## orthorhombic AsNb₃P₃Ta (Pmm2, orthorhombic), neutral Ta-on-Nb antisite (next to 2 As and 4 P), 32-atom cell, from the pure elements
PET-OMat-S (machine-learned potential) results
formation energy: 0.2 eV

## MgCu2O3 (Pmmn), (100) surface, 4.1 Å film
GGA-PBE results
remark: doubtful
ionization potential: 5.1 eV

## C₃PbSi₃Sn, neutral C vacancy (site 1 of 3) in a sheet, 32-atom cell
GGA-PBEsol results
remark: doubtful
work function: 3.9 eV

## Br₆MgSn, two-dimensional crystal
DFT-LDA results
computed band gap: 2.0 eV

## monoclinic Ga₆TiW (C2/m, monoclinic), (010) slab, 3.8 Å film
GGA-PBE results
work function: 4.0 eV

## monoclinic GeSSe (P2₁/m, monoclinic)
vdW-DF-cx results
remark: doubtful: it includes the strain energy of another functional's geometry
formation energy: -0.3 eV per atom

## trigonal Mo₂S₇SeW₂ (P3m1, trigonal), vanadium substitutional on Mo (next to 3 S and 3 Se), 25% V
vdW-DF-C09 results
remark: doubtful: the moment doesn't fit the electron count, so bands are partly filled on this k-mesh
net spin moment of the cell: 0.750 μB
largest spin moment on one atom: 0.714 μB

## tetragonal Li₃PS₄ (I-42m, tetragonal), (100) slab, 13.9 Å film
PBE0@PBE results
computed smallest direct gap: 4.098 eV

## WC-type CV, (11-20) slab, 9.8 Å film
GGA-PBE results
work function: 3.8 eV
measured: CV (Fm-3m): work function = 3.85 eV (298 K)

## half-Heusler AuScSn (F-43m, cubic), (110) slab, 6.9 Å film
DFT-LDA results
remark: doubtful: it includes the strain energy of another functional's geometry
surface energy: 1.6 J/m²

## zinc-blende BP (F-43m), (110) surface, 11.2 Å film
r2SCAN meta-GGA results
computed band gap: 0.5 eV
measured: bulk BP (F-43m): band gap = 2.1 eV

## Fe₃Ni₂, (001)-oriented slab, about 13 Å thick ({100} on the underlying tetragonal axes), with Pd for the outermost Ni
GGA-PBEsol results
net magnetic moment: 1.8 μB per atom